Computed values

We ran PET-MAD-S 1.6 (machine-learned potential) on TlNbSn2 in P63mc (remark: without LO-TO splitting) and found that its highest optical phonon frequency at Γ is 199 cm⁻¹. When GeSi3 in R3m is calculated with PET-OMat-S (machine-learned potential) (remark: without LO-TO splitting), the highest optical phonon frequency at Γ is 485 cm⁻¹. In experiments on Si0.75Ge0.25 (diamond-type random alloy, Fd-3m), the highest zone-centre phonon is 502 cm⁻¹ (film, 300 K, Raman scattering). We ran DFT (PBEsol) on ZrS2 in Pca21 (+1.5% uniaxial strain parallel to [100]) (remark: without LO-TO splitting) and found that its highest optical phonon frequency at Γ is 371 cm⁻¹. Experiment gives unstrained ZrS2 (1T trigonal, P-3m1) a highest zone-centre phonon of 334 cm⁻¹ (300 K, micro-Raman spectroscopy). We ran DFT (LDA) on ZrSe in P63/mmc (using the ZrTe cell parameters) (remark: without LO-TO splitting) and found that its highest optical phonon frequency at Γ is 144 cm⁻¹. We ran DFT (PBEsol) on InTlTe in Pnma (remark: without LO-TO splitting) and found that its highest optical phonon frequency at Γ is 96 cm⁻¹. When Ir2Pt2GeSi in P3m1 is calculated with PET-OMat-S (machine-learned potential) (remark: without LO-TO splitting), the highest optical phonon frequency at Γ is 351 cm⁻¹. We ran DFT (PBE) on NaCaAsO4 in Pnma (under biaxial strain of +1.5% in the (001) plane) (remark: without LO-TO splitting) and found that its highest optical phonon frequency at Γ is 828 cm⁻¹. We ran SevenNet-0 (machine-learned potential) on cubic Cs2AgInBr6 (remark: without LO-TO splitting) and found that its highest optical phonon frequency at Γ is 156 cm⁻¹. When CoNiSn4 in P4/nmm is calculated with MACE-MPA-0 (machine-learned potential) (remark: without LO-TO splitting), the highest optical phonon frequency at Γ is 195 cm⁻¹. When WSiC2 in P3m1 is calculated with PET-OMat-S (machine-learned potential) (remark: without LO-TO splitting), the highest optical phonon frequency at Γ is 786 cm⁻¹. When CaCoOS in Pmmm is calculated with MACE-MPA-0 (machine-learned potential) (remark: doubtful: it relaxed to a cell whose proportions differ from the given one's by over 8%; without LO-TO splitting), the highest optical phonon frequency at Γ is 392 cm⁻¹. We ran SevenNet-l3i5 (machine-learned potential) on Sr2RuSnO6 in P4/mmm (remark: without LO-TO splitting) and found that its highest optical phonon frequency at Γ is 737 cm⁻¹.